Relaxed structures from a DFT study of Cr on Zr's site in ZrSiO4 (I41/amd)

They can include metastable forms and reference structures, such as a clean host or a free molecule. Learned potentials proposed many of the starting structures, and made any amorphous part.

A periodic cell (CrO64Si16Zr15, charge +1, atomic moments summing to 0.9 μB), relaxed in r2SCAN with forces of up to 0.17 eV/Å left:
96
Lattice="6.6226 -6.6226 5.988 6.6226 6.6226 5.988 -6.6226 -6.6226 5.988" pbc="T T T"
O -1.223 -1.656 2.669
O 1.224 -1.656 2.67
Si 0 -1.656 3.735
Zr 3.313 1.652 3.746
O 3.4 -2.874 4.191
O 3.397 -0.438 4.191
O 0 -2.868 4.821
O 0 -0.443 4.817
Zr 0 -4.971 5.239
Si 3.462 -1.656 5.262
O -4.534 -4.978 5.66
O -2.093 -4.961 5.664
O 2.095 -4.96 5.664
O 4.536 -4.977 5.659
O 2.095 1.647 5.662
O 4.538 1.66 5.663
O 2.227 -1.658 6.329
O 4.751 -1.655 6.338
Si -3.318 -4.968 6.735
Si 3.319 -4.967 6.734
Zr -0.001 -1.653 6.713
Si 3.318 1.653 6.735
Zr 6.624 4.971 6.734
Cr 6.62 -1.627 6.95
O 6.623 -6.099 7.147
O 0.001 -3.73 7.15
O 6.623 2.795 7.146
O 0.001 -6.174 7.153
O 6.623 -3.599 7.155
O 6.623 0.307 7.165
O -3.313 -6.183 7.818
O 3.313 -6.182 7.817
O -3.341 -3.738 7.8
O 3.342 -3.738 7.8
O 3.346 0.422 7.798
O 3.312 2.869 7.816
Zr -3.292 -8.281 8.236
Zr 3.292 -8.28 8.241
Si 0.001 -4.954 8.223
Si 6.623 -4.877 8.219
Si 6.623 1.586 8.23
Zr 3.293 -1.657 8.251
O -1.211 -8.27 8.647
O 1.212 -8.27 8.645
O -1.215 -1.658 8.639
O 1.214 -1.658 8.639
O 5.452 -1.648 8.608
O 7.791 -1.648 8.608
O -1.223 -4.945 9.29
O 1.224 -4.943 9.29
O 5.405 -4.921 9.296
O 7.841 -4.921 9.297
O 5.402 1.62 9.3
O 7.843 1.62 9.3
Si 0.002 -8.293 9.745
Zr 3.312 -4.971 9.735
Si 0 -1.659 9.729
Zr 3.304 1.658 9.734
Zr 9.941 1.657 9.732
Si 6.622 -1.653 9.751
O 3.327 -2.868 10.148
O 9.919 -2.869 10.148
O 3.33 -0.446 10.148
O 9.916 -0.446 10.148
O 3.223 -9.498 10.18
O 3.227 -7.059 10.18
O 0.001 -9.568 10.717
O 0.001 -7.052 10.781
O -0.001 -2.876 10.804
O 6.623 -2.873 10.799
O -0.001 -0.445 10.807
O 6.623 -0.436 10.802
Zr 0.002 -11.565 11.197
Si 3.161 -8.279 11.25
Zr 0.001 -4.993 11.202
Zr 6.621 -4.964 11.225
Si 3.312 -1.657 11.235
Si 9.934 -1.657 11.235
O 2.085 -4.962 11.651
O 4.528 -4.974 11.651
O 1.874 -8.277 12.328
O 4.397 -8.281 12.316
O 2.088 -1.657 12.298
O 4.532 -1.656 12.305
O 8.715 -1.657 12.305
O 11.157 -1.656 12.299
Si 3.305 -4.969 12.723
Zr 6.622 -1.657 12.747
O 6.623 -6.207 13.128
O 6.624 -3.761 13.145
O 3.276 -6.2 13.786
O 3.311 -3.753 13.805
Zr 3.329 -8.278 14.237
Si 6.623 -4.99 14.207
O 5.395 -5.017 15.268
O 7.851 -5.018 15.268

A periodic cell (CrO168Si42Zr41, charge +2), relaxed in r2SCAN:
252
Lattice="-13.2452 0 5.988 -6.6226 -13.2452 0 3.3113 3.3113 14.9701" pbc="T T T"
O -4.747 -8.278 0.314
Si -3.317 -4.973 0.747
O -6.622 -12.66 1.151
O -6.624 -10.154 1.18
O -9.937 -12.8 1.824
O -3.333 -6.202 1.811
O -3.308 -3.755 1.821
Si -6.623 -11.459 2.246
Si -6.622 -5.097 2.245
Zr -3.31 -1.655 2.241
O -7.799 -8.278 2.574
O -5.457 -8.278 2.572
O -5.409 -1.689 2.658
O -1.213 -1.622 2.659
O -12.024 -11.581 3.319
O -7.846 -11.512 3.3
O -5.401 -11.508 3.302
O -7.844 -5.046 3.3
O -5.398 -5.044 3.3
Zr -9.939 -11.595 3.744
Si -6.628 -8.278 3.717
Zr -9.938 -4.96 3.744
Zr -3.302 -4.96 3.741
Si -6.624 -1.675 3.739
O -9.917 -9.488 4.161
O -9.918 -7.068 4.16
O -3.338 -7.067 4.157
O -9.931 -2.875 4.168
O -3.31 -2.873 4.159
O -3.313 -0.437 4.161
O -13.278 -9.495 4.823
O -6.628 -9.49 4.786
O -13.279 -7.065 4.822
O -6.627 -7.066 4.786
O -6.624 -2.898 4.806
O -6.624 -0.449 4.805
O 0.003 -0.412 4.806
Zr -13.248 -11.599 5.239
Zr -6.622 -11.585 5.243
Si -9.94 -8.277 5.25
Zr -13.246 -4.959 5.242
Zr -6.62 -4.971 5.242
Si -9.935 -1.653 5.24
Si -3.31 -1.655 5.237
O -17.793 -11.568 5.672
O -15.348 -11.589 5.658
O -11.154 -11.581 5.66
O -8.716 -11.589 5.656
O -11.152 -4.974 5.662
O -8.713 -4.968 5.657
O -4.527 -4.966 5.654
O -2.088 -4.971 5.655
O -15.486 -8.276 6.333
O -11.173 -8.276 6.303
O -8.719 -8.276 6.315
O -4.543 -8.279 6.311
O -8.715 -1.654 6.312
O -4.531 -1.658 6.307
O -2.089 -1.652 6.308
O -11.158 -1.64 6.311
Si -16.563 -11.583 6.736
Si -9.934 -11.587 6.736
Zr -13.265 -8.275 6.726
Zr -6.628 -8.278 6.744
Si -9.932 -4.966 6.736
Si -3.306 -4.967 6.73
Zr -6.621 -1.658 6.738
Zr -13.243 -1.638 6.749
O -13.262 -10.362 7.156
O -6.625 -10.368 7.153
O -13.258 -6.179 7.156
O -6.616 -6.187 7.152
O -6.616 -3.75 7.16
O -13.244 -3.732 7.162
O -6.623 0.441 7.154
O 0.001 0.441 7.16
O -16.579 -10.351 7.798
O -9.933 -10.366 7.807
O -9.931 -6.186 7.808
O -3.309 -6.186 7.805
O -9.934 -3.744 7.805
O -3.306 -3.749 7.806
O -9.935 0.448 7.813
O -3.311 0.438 7.808
Si -13.248 -11.585 8.23
Si -6.623 -11.586 8.234
Zr -9.939 -8.277 8.24
Zr -3.311 -8.279 8.233
Si -13.243 -4.958 8.232
Si -6.617 -4.969 8.233
Zr -9.928 -1.654 8.232
Zr -3.308 -1.653 8.227
Zr -16.538 -8.278 8.26
O -12.036 -8.273 8.642
O -12.03 -1.619 8.644
O -14.468 -8.273 8.651
O -7.842 -8.275 8.66
O -5.404 -8.274 8.66
O -7.839 -1.653 8.658
O -5.399 -1.658 8.656
O -1.217 -1.659 8.657
O -14.47 -11.58 9.301
O -12.029 -11.585 9.303
O -14.466 -4.968 9.301
O -12.024 -4.962 9.306
O -7.836 -4.971 9.305
O -5.398 -4.972 9.312
O -1.22 1.663 9.307
O 1.22 1.66 9.307
Zr -16.551 -11.596 9.731
Zr -9.936 -11.587 9.729
Si -13.241 -8.273 9.729
Si -6.623 -8.275 9.734
Zr -9.929 -4.966 9.728
Zr -3.305 -4.966 9.719
Si -6.618 -1.655 9.73
Si 0.003 -1.658 9.731
Si -13.243 -1.635 9.728
O -16.583 -9.488 10.145
O -9.935 -2.873 10.15
O -9.939 -9.496 10.156
O -9.935 -7.057 10.156
O -3.309 -7.049 10.155
O -3.308 -2.886 10.153
O -9.938 -0.434 10.156
O -3.31 -0.439 10.158
O -13.246 -9.493 10.8
O -6.616 -9.494 10.81
O -13.246 -7.053 10.8
O -6.621 -7.057 10.812
O -13.243 -2.86 10.794
O -6.619 -2.875 10.807
O -6.615 -0.436 10.806
O -0.004 -0.44 10.808
Zr -13.243 -11.586 11.226
Si -16.566 -8.278 11.235
Si -9.935 -8.276 11.229
Si -3.31 -8.27 11.221
Zr -13.235 -4.96 11.227
Zr -6.615 -4.966 11.224
Si -9.934 -1.657 11.227
Si -3.31 -1.664 11.217
Zr -0.001 1.656 11.226
O -17.776 -11.588 11.647
O -15.338 -11.583 11.649
O -11.135 -4.965 11.659
O -8.688 -4.966 11.66
O -4.521 -4.966 11.679
O -2.095 -4.967 11.68
O -4.529 1.653 11.655
O -2.09 1.655 11.656
O 2.09 1.656 11.656
O -15.341 -8.278 12.295
O -11.15 -8.275 12.308
O -8.713 -8.277 12.303
O -4.521 -8.253 12.31
O -11.15 -1.659 12.304
O -8.712 -1.662 12.299
O -4.52 -1.682 12.307
O -2.099 -1.682 12.307
Si -16.556 -11.588 12.724
Zr -13.243 -8.276 12.725
Zr -6.629 -8.283 12.726
Si -9.911 -4.968 12.727
Si -3.309 -4.967 12.747
Zr -13.242 -1.651 12.726
Zr 0.008 -1.65 12.723
Zr -6.628 -1.65 12.723
Si -3.31 1.659 12.726
O -13.24 -6.185 13.147
O -13.24 -3.745 13.146
O -13.242 -10.371 13.15
O -6.616 -10.368 13.155
O -6.544 -6.189 13.168
O -6.544 -3.744 13.167
O -6.614 0.432 13.152
O -0.006 0.433 13.155
O -16.559 -10.369 13.798
O -9.931 -10.379 13.812
O -9.896 -6.182 13.809
O -9.896 -3.755 13.81
O -9.93 0.437 13.797
O -3.31 0.433 13.803
O -3.31 -6.138 13.891
O -3.31 -3.798 13.893
Zr -9.933 -8.287 14.223
Zr -3.311 -8.298 14.196
Si -13.232 -4.965 14.219
Si -6.494 -4.966 14.222
Zr -9.931 -1.653 14.223
Zr -3.311 -1.635 14.193
Si -6.619 1.654 14.222
Si 0.001 1.655 14.224
O -14.464 -8.274 14.645
O -7.832 -8.277 14.643
O -12.02 -1.659 14.649
O -7.83 -1.66 14.642
O -12.021 -8.275 14.65
O -5.386 -8.255 14.657
O -5.384 -1.679 14.656
O -1.236 -1.679 14.654
O -14.45 -4.966 15.302
O -12.007 -4.967 15.29
O -7.693 -4.968 15.32
O -5.186 -4.967 15.284
O -5.397 1.641 15.296
O -1.221 1.643 15.298
O -7.838 1.653 15.298
O 1.222 1.668 15.298
Si -13.244 -8.278 15.719
Si -6.617 -8.272 15.72
Zr -9.92 -4.971 15.705
Cr -3.313 -4.965 15.716
Si -6.615 -1.665 15.719
Zr -3.312 1.638 15.73
Zr -9.934 1.652 15.719
O -16.555 -9.495 16.149
O -9.93 -9.513 16.147
O -9.921 -7.063 16.141
O -9.919 -2.887 16.144
O -3.311 -0.586 16.12
O -9.929 -0.442 16.143
O -3.311 -3.093 16.151
O -13.248 -9.498 16.793
O -13.244 -7.059 16.797
O -6.602 -7.042 16.784
O -13.242 -2.877 16.797
O -6.6 -2.895 16.783
O -6.622 -0.45 16.797
Si -9.931 -8.285 17.213
Zr -13.245 -4.967 17.211
Zr -6.65 -4.968 17.247
Si -9.93 -1.664 17.214
Zr -6.628 1.652 17.212
O -11.168 -4.971 17.637
O -8.728 -4.971 17.643
O -4.527 1.622 17.628
O -8.715 1.655 17.645
O -15.344 -8.254 18.297
O -11.152 -8.278 18.286
O -11.151 -1.662 18.288
O -8.712 -1.67 18.291
Zr -13.238 -8.284 18.711
Si -9.958 -4.97 18.714
Si -9.936 1.651 18.715
O -6.626 2.876 19.135
O -13.32 -6.189 19.153
O -13.32 -3.744 19.152
O -9.936 0.442 19.797
O -9.935 2.876 19.792
Si -13.374 -4.966 20.208
O -12.035 -1.657 20.629

A periodic cell (CrO168Si42Zr41, atomic moments summing to 1.8 μB), relaxed in r2SCAN:
252
Lattice="-13.2452 0 5.988 -6.6226 -13.2452 0 3.3113 3.3113 14.9701" pbc="T T T"
O -4.657 -8.276 0.365
Si -3.311 -4.965 0.751
O -6.625 -10.24 1.13
O -6.624 -12.729 1.178
O -9.939 -12.806 1.823
O -3.314 -6.183 1.824
O -3.308 -3.745 1.823
Si -6.625 -11.467 2.21
Zr -3.31 -1.652 2.244
Si -6.621 -4.997 2.256
O -7.799 -8.229 2.609
O -5.454 -8.228 2.609
O -5.404 -1.667 2.667
O -1.218 -1.634 2.665
O -12.027 -11.584 3.317
O -7.84 -11.522 3.302
O -5.41 -11.52 3.301
O -7.842 -4.976 3.323
O -5.4 -4.976 3.323
Zr -9.929 -11.587 3.736
Si -6.627 -8.252 3.743
Zr -9.935 -4.963 3.744
Zr -3.305 -4.962 3.744
Si -6.623 -1.658 3.74
O -9.913 -9.487 4.156
O -9.917 -7.059 4.16
O -3.339 -7.059 4.16
O -9.935 -2.877 4.17
O -3.308 -2.872 4.167
O -3.309 -0.432 4.166
O -13.263 -9.49 4.816
O -6.628 -9.474 4.797
O -13.264 -7.056 4.817
O -6.628 -7.044 4.814
O -6.622 -2.873 4.818
O -6.623 -0.435 4.809
O 0.002 -0.418 4.807
Zr -13.248 -11.586 5.234
Zr -6.625 -11.58 5.219
Si -9.94 -8.275 5.239
Zr -13.246 -4.953 5.243
Zr -6.619 -4.952 5.25
Si -9.931 -1.654 5.239
Si -3.309 -1.651 5.239
O -17.768 -11.605 5.654
O -15.333 -11.587 5.662
O -11.153 -11.58 5.66
O -8.714 -11.589 5.659
O -11.152 -4.971 5.665
O -8.712 -4.964 5.668
O -4.525 -4.965 5.668
O -2.087 -4.973 5.664
O -15.432 -8.279 6.316
O -11.169 -8.275 6.301
O -8.722 -8.274 6.313
O -4.542 -8.274 6.312
O -8.712 -1.654 6.313
O -4.529 -1.653 6.312
O -2.088 -1.651 6.311
O -11.15 -1.647 6.313
Si -16.557 -11.59 6.73
Si -9.934 -11.588 6.734
Zr -13.276 -8.269 6.724
Zr -6.629 -8.27 6.748
Si -9.933 -4.965 6.738
Si -3.304 -4.969 6.741
Zr -13.245 -1.612 6.738
Zr -6.62 -1.648 6.74
O -13.254 -10.359 7.158
O -6.628 -10.364 7.151
O -13.253 -6.175 7.16
O -6.619 -6.18 7.164
O -13.242 -3.728 7.161
O -6.616 -3.742 7.168
O -6.62 0.444 7.158
O 0 0.441 7.155
O -16.56 -10.369 7.803
O -9.934 -10.367 7.806
O -9.934 -6.185 7.811
O -3.306 -6.188 7.815
O -9.932 -3.745 7.81
O -3.302 -3.747 7.809
O -9.932 0.44 7.81
O -3.312 0.438 7.81
Si -13.248 -11.58 8.23
Si -6.627 -11.585 8.227
Zr -16.57 -8.278 8.222
Zr -9.945 -8.278 8.232
Zr -3.313 -8.279 8.233
Si -13.242 -4.95 8.231
Si -6.616 -4.962 8.241
Zr -9.933 -1.652 8.233
Zr -3.308 -1.656 8.234
O -14.476 -8.27 8.647
O -12.038 -8.271 8.645
O -7.848 -8.268 8.659
O -5.41 -8.273 8.66
O -5.401 -1.653 8.659
O -1.215 -1.654 8.657
O -12.024 -1.634 8.653
O -7.84 -1.649 8.66
O -14.468 -11.583 9.303
O -12.028 -11.583 9.304
O -14.46 -4.957 9.306
O -12.022 -4.959 9.307
O -7.837 -4.965 9.309
O -5.396 -4.967 9.313
O -1.224 1.657 9.301
O 1.216 1.657 9.3
Zr -16.566 -11.588 9.72
Si -13.254 -8.271 9.723
Si -6.63 -8.275 9.735
Zr -9.925 -4.966 9.732
Zr -3.302 -4.962 9.745
Si -6.621 -1.654 9.733
Si 0.003 -1.656 9.732
Si -13.244 -1.639 9.725
Zr -3.313 1.654 9.733
O -16.589 -9.488 10.142
O -3.307 -2.868 10.135
O -9.94 -9.499 10.153
O -9.937 -7.06 10.156
O -3.311 -7.06 10.176
O -9.932 -2.874 10.154
O -9.937 -0.433 10.156
O -3.312 -0.437 10.173
O -13.251 -9.492 10.796
O -6.645 -9.503 10.795
O -13.249 -7.053 10.797
O -6.619 -7.056 10.811
O -13.242 -2.86 10.798
O -6.627 -2.873 10.808
O -6.611 -0.435 10.807
O -0.009 -0.438 10.806
Zr -13.248 -11.587 11.224
Si -16.569 -8.275 11.226
Si -9.933 -8.281 11.228
Si -3.311 -8.305 11.225
Zr -13.237 -4.959 11.227
Zr -6.599 -4.963 11.241
Si -9.932 -1.655 11.227
Si -3.31 -1.672 11.23
Zr -0.003 1.657 11.226
O -17.782 -11.591 11.642
O -15.342 -11.585 11.643
O 2.091 1.657 11.649
O -11.138 -4.966 11.657
O -8.693 -4.968 11.659
O -4.518 -4.899 11.656
O -2.095 -4.9 11.655
O -4.534 1.648 11.655
O -2.096 1.644 11.652
O -4.549 -8.37 12.268
O -15.343 -8.277 12.289
O -11.154 -8.281 12.301
O -8.714 -8.28 12.301
O -11.15 -1.658 12.301
O -8.711 -1.658 12.3
O -4.521 -1.705 12.315
O -2.099 -1.705 12.315
Zr -13.247 -8.274 12.72
Zr -6.61 -8.284 12.727
Si -9.913 -4.969 12.727
Si -3.307 -5.013 12.749
Zr -6.62 -1.659 12.729
Zr 0.002 -1.661 12.728
Zr -13.243 -1.648 12.725
Si -3.314 1.635 12.729
Si -9.939 1.654 12.716
O -13.246 -10.369 13.146
O -6.635 -10.378 13.145
O -13.237 -6.182 13.146
O -13.237 -3.744 13.148
O -6.623 0.435 13.146
O -6.545 -6.184 13.163
O -6.568 -3.746 13.17
O -0.003 0.429 13.152
O -3.308 -6.357 13.582
O -16.563 -10.37 13.784
O -9.935 -10.389 13.802
O -9.909 -6.187 13.803
O -9.907 -3.752 13.804
O -9.935 0.435 13.791
O -3.312 0.41 13.798
O -3.31 -3.885 13.946
Zr -9.931 -8.289 14.219
Zr -3.311 -8.253 14.211
Si -13.23 -4.964 14.223
Si -6.5 -4.967 14.243
Zr -9.931 -1.656 14.222
Zr -3.31 -1.704 14.231
Si -6.623 1.655 14.219
Si -0.003 1.652 14.221
O -14.463 -8.274 14.641
O -12.024 -8.27 14.642
O -7.846 -8.279 14.645
O -5.412 -8.292 14.638
O -12.021 -1.653 14.648
O -7.838 -1.654 14.645
O -5.398 -1.656 14.652
O -1.223 -1.66 14.653
O -14.451 -4.967 15.297
O -12.007 -4.967 15.291
O -7.747 -4.972 15.301
O -5.276 -4.965 15.337
O -5.403 1.646 15.291
O -1.222 1.648 15.296
O -7.844 1.655 15.29
O 1.217 1.662 15.295
Si -13.243 -8.275 15.717
Si -6.623 -8.279 15.714
Zr -9.912 -4.972 15.711
Si -6.621 -1.654 15.721
Zr -3.313 1.636 15.718
Zr -9.937 1.655 15.711
Cr -3.313 -4.841 15.891
O -16.557 -9.502 16.109
O -9.936 -9.506 16.143
O -9.928 -7.062 16.14
O -9.924 -2.881 16.142
O -3.31 -0.484 16.134
O -9.933 -0.44 16.141
O -3.311 -2.92 16.153
O -13.227 -9.503 16.779
O -13.249 -7.057 16.793
O -6.622 -7.059 16.788
O -13.234 -2.875 16.794
O -6.618 -2.873 16.793
O -6.625 -0.435 16.794
Si -9.936 -8.282 17.213
Zr -13.254 -4.965 17.224
Zr -6.617 -4.968 17.207
Si -9.932 -1.66 17.215
Zr -6.626 1.659 17.213
O -11.16 -4.967 17.637
O -8.717 -4.965 17.637
O -4.528 1.638 17.634
O -8.718 1.659 17.638
O -15.319 -8.37 18.255
O -11.156 -8.274 18.286
O -11.154 -1.659 18.286
O -8.714 -1.658 18.29
Zr -13.258 -8.281 18.712
Si -9.944 -4.962 18.709
Si -9.936 1.66 18.715
O -13.318 -6.184 19.148
O -6.609 2.87 19.13
O -13.296 -3.746 19.154
O -9.936 0.437 19.785
O -9.935 2.867 19.801
Si -13.367 -4.966 20.227
O -12.028 -1.654 20.633

A periodic cell (CrO168Si42Zr41, charge -2, atomic moments summing to 3.5 μB), relaxed in r2SCAN:
252
Lattice="-13.2452 0 5.988 -6.6226 -13.2452 0 3.3113 3.3113 14.9701" pbc="T T T"
O -4.538 -8.277 0.376
Si -3.309 -4.965 0.749
O -6.623 -10.366 1.118
O -6.623 -12.811 1.198
O -9.932 -12.815 1.817
O -3.298 -6.173 1.832
O -3.312 -3.741 1.819
Si -6.624 -11.541 2.221
Si -6.622 -5.016 2.222
Zr -3.311 -1.655 2.246
O -5.4 -1.655 2.673
O -1.221 -1.654 2.673
O -7.933 -8.279 2.849
O -5.318 -8.279 2.85
O -12.03 -11.605 3.319
O -7.839 -11.56 3.315
O -7.838 -4.995 3.316
O -5.408 -4.996 3.317
Zr -9.93 -11.577 3.738
Zr -9.928 -4.981 3.741
Zr -3.317 -4.978 3.741
Si -6.622 -1.661 3.741
Si -6.626 -8.278 3.764
O -9.991 -9.514 4.196
O -9.99 -7.043 4.196
O -3.264 -7.042 4.196
O -9.933 -2.879 4.167
O -3.312 -2.876 4.167
O -3.309 -0.434 4.167
O -13.238 -9.498 4.812
O -13.238 -7.054 4.812
O -6.622 -2.88 4.812
O -6.625 -0.44 4.814
O 0 -0.43 4.813
O -6.627 -9.496 4.865
O -6.627 -7.06 4.864
Zr -13.246 -11.586 5.235
Zr -6.625 -11.569 5.232
Si -9.961 -8.278 5.244
Zr -13.245 -4.959 5.241
Zr -6.622 -4.986 5.233
Si -9.932 -1.658 5.237
Si -3.31 -1.655 5.237
O -17.763 -11.603 5.653
O -15.331 -11.589 5.666
O -11.159 -11.603 5.668
O -8.716 -11.592 5.665
O -8.715 -4.962 5.667
O -4.528 -4.961 5.667
O -2.084 -4.952 5.671
O -11.157 -4.95 5.673
O -15.338 -8.276 6.287
O -11.171 -8.277 6.333
O -8.737 -8.279 6.318
O -4.523 -8.279 6.318
O -11.149 -1.657 6.312
O -8.713 -1.658 6.31
O -4.53 -1.655 6.309
O -2.09 -1.655 6.309
Si -16.555 -11.59 6.735
Si -9.937 -11.591 6.734
Zr -13.278 -8.273 6.739
Zr -6.63 -8.276 6.735
Si -9.934 -4.962 6.738
Si -3.308 -4.964 6.737
Zr -6.622 -1.661 6.732
Zr -13.246 -1.624 6.732
O -13.248 -10.372 7.16
O -6.627 -10.372 7.175
O -13.246 -6.176 7.163
O -6.63 -6.184 7.172
O -13.245 -3.733 7.163
O -6.628 -3.744 7.159
O -6.626 0.433 7.162
O 0 0.433 7.162
O -16.544 -10.382 7.818
O -9.938 -10.374 7.81
O -9.937 -6.181 7.812
O -3.308 -6.185 7.807
O -9.93 -3.744 7.813
O -3.31 -3.743 7.808
O -9.934 0.431 7.805
O -3.311 0.434 7.805
Si -13.249 -11.59 8.232
Zr -16.626 -8.277 8.227
Zr -9.948 -8.278 8.23
Zr -3.315 -8.278 8.233
Si -13.244 -4.954 8.233
Si -6.625 -4.961 8.234
Zr -9.935 -1.652 8.234
Zr -3.31 -1.657 8.235
Si -0.002 1.65 8.236
O -14.478 -8.277 8.647
O -12.035 -8.277 8.668
O -7.853 -8.277 8.659
O -5.409 -8.28 8.659
O -12.022 -1.654 8.662
O -7.843 -1.657 8.656
O -5.406 -1.655 8.656
O -1.214 -1.655 8.656
O -18.654 -11.561 9.304
O -14.465 -11.596 9.308
O -12.027 -11.589 9.303
O -14.46 -4.952 9.31
O -12.022 -4.96 9.306
O -7.843 -4.96 9.309
O -5.402 -4.96 9.296
O -1.222 1.646 9.308
O 1.218 1.65 9.308
Zr -16.565 -11.575 9.728
Si -13.268 -8.278 9.725
Si -6.632 -8.279 9.728
Zr -9.926 -4.966 9.736
Zr -3.305 -4.968 9.732
Si -6.625 -1.655 9.73
Si 0.005 -1.655 9.73
Si -13.245 -1.648 9.729
Zr -3.312 1.653 9.731
O -3.311 -7.071 10.148
O -3.308 -2.862 10.149
O -3.313 -0.432 10.138
O -16.51 -9.513 10.184
O -9.938 -9.501 10.156
O -9.937 -7.059 10.158
O -9.931 -2.873 10.158
O -9.932 -0.433 10.155
O -13.256 -9.497 10.803
O -6.639 -9.503 10.795
O -13.256 -7.058 10.802
O -6.63 -7.06 10.8
O -13.241 -2.869 10.802
O -6.626 -2.874 10.802
O -6.632 -0.432 10.796
O 0.014 -0.432 10.797
Si -16.546 -8.278 11.231
Si -9.933 -8.281 11.228
Si -3.312 -8.292 11.224
Zr -13.244 -4.965 11.226
Zr -6.599 -4.968 11.235
Si -9.928 -1.651 11.228
Si -3.31 -1.643 11.227
Zr -6.627 1.654 11.227
Zr -0.001 1.656 11.231
O -4.525 -4.967 11.603
O -2.086 -4.967 11.6
O -17.778 -11.598 11.654
O -15.335 -11.603 11.657
O -11.147 -4.968 11.653
O -8.707 -4.969 11.656
O -4.533 1.647 11.653
O -2.096 1.645 11.653
O 2.093 1.666 11.654
O -15.333 -8.279 12.318
O -11.155 -8.283 12.297
O -8.713 -8.281 12.299
O -4.547 -8.327 12.271
O -11.15 -1.653 12.298
O -8.71 -1.656 12.301
O -4.545 -1.609 12.273
O -2.074 -1.606 12.272
Zr -13.248 -8.277 12.725
Zr -6.61 -8.272 12.725
Si -9.926 -4.971 12.728
Si -3.305 -4.967 12.699
Zr -13.242 -1.652 12.721
Zr -6.608 -1.663 12.727
Zr -0.01 -1.663 12.727
Si -9.935 1.649 12.724
Si -3.314 1.636 12.731
O -6.633 -10.371 13.146
O -13.23 -6.184 13.146
O -13.228 -3.745 13.146
O -6.631 0.437 13.146
O 0.009 0.438 13.146
O -13.244 -10.37 13.151
O -6.592 -6.182 13.152
O -6.593 -3.753 13.151
O -3.306 -6.272 13.619
O -3.306 -3.662 13.62
O -16.558 -10.376 13.794
O -9.937 -10.378 13.793
O -9.933 -6.194 13.794
O -9.932 -3.748 13.795
O -9.935 0.431 13.799
O -3.313 0.425 13.808
Zr -9.931 -8.288 14.222
Zr -3.311 -8.211 14.227
Si -13.226 -4.965 14.221
Si -6.573 -4.968 14.247
Zr -9.929 -1.661 14.223
Zr -3.309 -1.723 14.229
Si -6.625 1.653 14.22
Si -0.001 1.656 14.22
O -14.461 -8.279 14.649
O -12.024 -8.28 14.643
O -7.848 -8.279 14.648
O -5.416 -8.291 14.636
O -12.022 -1.655 14.644
O -5.415 -1.643 14.637
O -1.206 -1.642 14.637
O -7.846 -1.657 14.65
O -14.454 -4.964 15.278
O -12.01 -4.967 15.295
O -7.842 -4.968 15.27
O -5.396 -4.966 15.348
O -7.845 1.653 15.292
O -5.407 1.652 15.293
O -1.219 1.655 15.293
O 1.218 1.657 15.293
Si -13.241 -8.28 15.719
Si -6.624 -8.279 15.718
Zr -9.905 -4.973 15.727
Cr -3.311 -4.966 15.708
Si -6.622 -1.654 15.72
Zr -3.312 1.623 15.716
Zr -9.936 1.657 15.72
O -16.556 -9.504 16.126
O -9.937 -9.51 16.142
O -9.935 -7.07 16.143
O -9.933 -2.872 16.145
O -3.312 -2.879 16.089
O -9.935 -0.435 16.147
O -3.31 -0.435 16.168
O -13.232 -9.503 16.785
O -13.236 -7.06 16.789
O -6.638 -7.072 16.801
O -13.237 -2.874 16.788
O -6.636 -2.862 16.802
O -6.622 -0.43 16.788
Si -9.937 -8.291 17.214
Zr -13.25 -4.967 17.22
Zr -6.559 -4.967 17.211
Si -9.935 -1.654 17.22
Zr -6.622 1.655 17.218
O -11.15 -4.967 17.645
O -8.709 -4.967 17.629
O -8.715 1.663 17.642
O -4.532 1.653 17.642
O -15.321 -8.327 18.259
O -11.157 -8.282 18.287
O -11.157 -1.655 18.289
O -8.717 -1.644 18.292
Zr -13.258 -8.272 18.715
Si -9.921 -4.964 18.709
Si -9.934 1.674 18.72
O -13.272 -6.182 19.139
O -13.272 -3.751 19.138
O -6.614 2.872 19.134
O -9.936 0.445 19.783
O -9.933 2.886 19.796
Si -13.294 -4.966 20.233
O -12.019 -1.655 20.638
